At the r2SCAN meta-GGA level, marcasite-type manganese diantimonide shows a formation enthalpy of -0.11 eV per atom. According to r2SCAN meta-GGA, cubic europium aluminum uranium oxide Eu2AlUO6 (space group Fm-3m, #225) has a formation enthalpy of -3.36 eV per atom. According to r2SCAN meta-GGA, tetragonal FSbTh (space group P4/nmm, #129) has a ρ_calc of 9.11 g/cm3, an energy relative to competing phases of 175 meV/atom, an E_coh of 5.42 eV per atom and a N(E_F) of 0.09 per eV per atom. At the r2SCAN meta-GGA level, tetragonal yttrium ruthenium silicide YRuSi (space group P4/nmm, #129) (non-spin-polarized) shows a G of 65 GPa and an E of 163 GPa. At the r2SCAN meta-GGA level, TmPdZn (space group Pnma) shows a formation enthalpy of -0.81 eV per atom. According to DFT (PBE), HoPtSb (space group F-43m) has a formation enthalpy of -1.21 eV per atom. In experiments on GeLi2O6Te (R3), the band gap is 4.65 eV (powder, diffuse reflectance). At the HSE06 hybrid DFT level, rhombohedral GeLi2O6Te (space group R3, #146) shows a calculated band-gap energy of 5.30 eV. According to HSE06 hybrid DFT, cubic cesium lithium lutetium chloride Cs2LiLuCl6 (space group Fm-3m, #225) has a calculated band-gap energy of 6.72 eV. At the HSE06 hybrid DFT level, tetragonal rubidium cadmium fluoride (space group P4/mbm, #127) shows a calculated smallest direct band-gap energy E_g,dir of 5.31 eV. At the r2SCAN meta-GGA level, monoclinic TcO(SO4)·H2O (space group C2/m, #12) shows a formation enthalpy of -1.33 eV per atom. According to r2SCAN meta-GGA, orthorhombic calcium lutetium fluoride Ca2LuF7 (space group Cmme, #67) has a mean atomic volume of 13.1 Å³ per atom. At the r2SCAN meta-GGA level, monoclinic O17Si5SrYb4 (space group P2_1/m, #11) shows a formation enthalpy of -3.29 eV per atom.